Computed values

Q: What does LDA give for Ga7PAs6 [R3m]?
A: The calculated largest E_g near the Fermi energy is 0.445 eV and the calculated energy separation between the highest filled and lowest empty states is 0.445 eV.

Task: estimate the HSE06 result for substitutional lanthanum on the strontium site (LaSr) in SrAg2S2 [Fddd] (on 1 of 6 sublattice sites).
Answer: calculated largest E_g near the Fermi energy 1.693 eV and calculated energy separation between the highest filled and lowest empty states 0.000 eV

Task: estimate the HSE06 result for Mg2Zn5STe6 [R3m].
Answer: calculated largest E_g near the Fermi energy 1.404 eV and calculated energy separation between the highest filled and lowest empty states 1.404 eV

Task: estimate the GGA-PBEsol result for PbHfO3 [P21/m].
Answer: calculated largest E_g near the Fermi energy 2.332 eV and calculated energy separation between the highest filled and lowest empty states 2.332 eV
Measurements on PbHfO3 (perovskite, Pbam) find a band gap of 3.4 eV (optical measurement).

Task: estimate the HSE06 result for AuGa5Te8 [C2].
Answer: calculated largest E_g near the Fermi energy 0.620 eV and calculated energy separation between the highest filled and lowest empty states 0.620 eV

Q: What does HSE06 give for a neutral missing silicon atom (VSi) in Cr2Si2O7 [C2/m] (33-atom host supercell) (remark: not the ground state; doubtful)?
A: The calculated largest E_g near the Fermi energy is 1.336 eV, the calculated energy separation between the highest filled and lowest empty states is 0.594 eV and the maximum local spin moment is 2.874 μB.

Q: What does WC give for Zn substituting for Li in LiVN2 [I-42d] (1 in 8)?
A: The calculated largest E_g near the Fermi energy is 1.313 eV and the calculated energy separation between the highest filled and lowest empty states is 0.000 eV.

Q: What does HISS give for Te substituting for S (site 3 of 4) in KYGeS4 [P21] (1 in 16)?
A: The calculated largest E_g near the Fermi energy is 3.526 eV and the calculated energy separation between the highest filled and lowest empty states is 3.526 eV.
In the lab, undoped KYGeS4 (P21) shows a band gap of 3.15 eV.

Task: estimate the M06 result for ordered Sb2Se0.5Te2.5 [Cm] (remark: doubtful).
Answer: calculated largest E_g near the Fermi energy 1.105 eV and calculated energy separation between the highest filled and lowest empty states 1.105 eV

Task: estimate the HSE06 result for Y2ScGaN4 [C2/m].
Answer: calculated largest E_g near the Fermi energy 1.592 eV and calculated energy separation between the highest filled and lowest empty states 1.592 eV

Q: What does GGA-PBEsol give for K2MoO3S [C2/m]?
A: The calculated largest E_g near the Fermi energy is 2.909 eV and the calculated energy separation between the highest filled and lowest empty states is 2.909 eV.

Task: estimate the MS2 result for Sc2In3AlN6 [Cm].
Answer: calculated largest E_g near the Fermi energy 1.466 eV and calculated energy separation between the highest filled and lowest empty states 1.466 eV